Simulation summary

InC12, sheet, on the lattice of LiC12
functional: r²SCAN+rVV10
density of states N(E) averaged over approximately E_F ± 0.2 eV: 0.136 states/eV per atom

tetragonal Ag2NiAu (#123), under 6 GPa pressure
functional: EAM (force field)
volume: 15.1 Å³ per atom

hexagonal CsTiI3 (#194)
functional: DFT (PBEsol)
lattice parameter along the a axis: 8.196 Å
cell parameter along the c axis: 6.289 Å
density ρ: 5.097 g cm⁻³
mean nearest-neighbor separation: 3.056 Å
minimum distance from Cs to its nearest neighbors: 3.939 Å
maximum first-shell bond length around cesium: 4.098 Å

tetragonal Fe4TiSi3 (#123), +1% equibiaxial strain in (001)
functional: DFT (PBEsol)
calculated E_gap: 0.00 eV

Li2MgCdP2 (P-4m2)
functional: MACE-MPA-0+D3(BJ) (machine-learned potential)
single-crystal elastic constant C44: 39.67 GPa
VRH Poisson's ratio: 0.260
polycrystalline longitudinal sound velocity: 5.904 km s⁻¹
aggregate shear-wave velocity V_S: 3.362 km s⁻¹
elastic-constant Debye temperature T_D: 427.4 K

rhombohedral Ga4NAs2Sb (#160)
functional: DFT-LDA
remark: doubtful: it includes the strain energy of another functional's geometry
ΔH_f: -0.13 eV atom⁻¹

tetragonal ScMnAsO (#129), AFM ↑↓↑↓
functional: DFT (PBEsol)
magnetic moment: 0.00 μB per atom

monoclinic In8AlGaAs10 (#8), -1% [010] uniaxial strain
functional: DFT (r2SCAN)
E_strained − E_unstrained: 0.759 meV atom⁻¹
uniaxial stress (tension positive): -0.869 GPa

monoclinic Na2CuF4 (#14), -1.2% equibiaxial strain in (010)
functional: DFT (r2SCAN)
largest on-site spin moment: 0.760 μB

rhombohedral MgSc4Ag2Zn (#166)
functional: hybrid DFT (HSE06)
density of states N(E) averaged over approximately E_F ± 0.2 eV: 0.625 states/eV per atom
polycrystalline shear modulus in the Voigt-Reuss-Hill approximation: 38.73 GPa
VRH Young's modulus: 98.74 GPa
single-crystal elastic constant C11: 137.6 GPa
single-crystal elastic constant C12: 48.76 GPa
single-crystal elastic constant C13: 33.41 GPa

tetragonal Ti2Cu2Co2ZnAl (#115)
functional: WC
remark: doubtful: it includes the strain energy of another functional's geometry
ΔH_f: -0.32 eV atom⁻¹

vacancy-ordered double perovskite cesium chloroplatinate, +1.6% [110] uniaxial strain
functional: evGW0@r²SCAN
calculated E_gap: 5.05 eV
measured: unstrained Cs2PtCl6 (Fm-3m): optical gap 2.16 eV (powder)

hexagonal Co4RhNi (#187)
functional: PET-OMat-S (machine-learned potential)
remark: without LO-TO splitting
highest phonon wavenumber at q = 0 (without LO–TO splitting): 288 cm⁻¹

Hf3Zr3PtPd (R3)
functional: HSE12s+SOC
density of states N(E) averaged over approximately E_F ± 0.2 eV: 0.832 states/eV per atom

tetragonal HfCr4Zn3 (#123), fixed HfCr4Al3 cell
functional: DFT (r2SCAN)
single-crystal elastic constant C13: 93.02 GPa
single-crystal elastic constant C33: 159.9 GPa
single-crystal elastic constant C44: 94.95 GPa
largest on-site spin moment: 3.512 μB
VRH Poisson's ratio: 0.257
polycrystalline longitudinal sound velocity: 5.067 km s⁻¹

monoclinic CuCd2InS4 (#8)
functional: N12
volume: 22.8 Å³ per atom

monoclinic OsS2Br12 (#12), fixed OsSe2Br12 cell
functional: r²SCAN+rVV10
largest on-site spin moment: 1.293 μB

monoclinic Ba5YO6 (#12)
functional: DFT (PBEsol)
volume: 19.2 Å³ per atom

rhombohedral TlInF6 (#148)
functional: SCAN
remark: doubtful
orientationally averaged effective hole mass (harmonic average): 2.096 m_e

Ta3W3Mo2 (Immm)
functional: vdW-DF
density of states N(E) averaged over approximately E_F ± 0.2 eV: 0.470 states/eV per atom

MnPtTe (R3m), -0.5% uniaxial strain along [1-100]
functional: hybrid DFT (HSE06)
largest on-site spin moment: 4.421 μB

tetragonal V3Cr2 (#139)
functional: WC
density of states N(E) averaged over approximately E_F ± 0.2 eV: 1.179 states/eV per atom

monoclinic Ti5In2 (#12)
functional: DFT (PBEsol)
density of states N(E) averaged over approximately E_F ± 0.2 eV: 1.054 states/eV per atom

orthorhombic Cr2Fe (#63)
functional: AM05
magnetic moment: 0.57 μB per atom

tetragonal Sc2CrNi9 (#123), [001] axis strained by +1.5%, remaining dimensions unchanged
functional: PBEsol+SOC
magnetic moment: 0.07 μB per atom

rhombohedral TiSn3S8 (#166), +2% equibiaxial strain in (11-20)
functional: DFT (r2SCAN)
ε_zz (z normal to the (11-20) plane): -1.010 %

MgHF (I41md)
functional: hybrid DFT (HSE06)
volume: 10.6 Å³ per atom

Ge3Sn2S3Te2 (Cm)
functional: BEEF-vdW
calculated smallest valence-to-conduction band gap at the same k-point: 0.325 eV

cubic Tl2WBr6 (#225), -1% equibiaxial strain in (111)
functional: hybrid DFT (HSE06)
remark: doubtful: the cell isn't fully relaxed
calculated smallest valence-to-conduction band gap at the same k-point: 0.741 eV
E_strained − E_unstrained: -21.75 meV atom⁻¹
mean in-plane stress σ_∥ (positive = tensile): -1.127 GPa

tetragonal NpSi3 (#123)
functional: DFT (PBEsol)
density of states N(E) averaged over approximately E_F ± 0.4 eV: 1.141 states/eV per atom
largest on-site spin moment: 2.251 μB

tetragonal ScNiNSe (#123)
functional: DFT (PBEsol)
ΔH_f: -0.68 eV atom⁻¹

monoclinic niobium diarsenide (#12)
functional: DFT (r2SCAN)
minimum distance from As to its nearest neighbors: 2.447 Å
maximum first-shell bond length around arsenic: 3.060 Å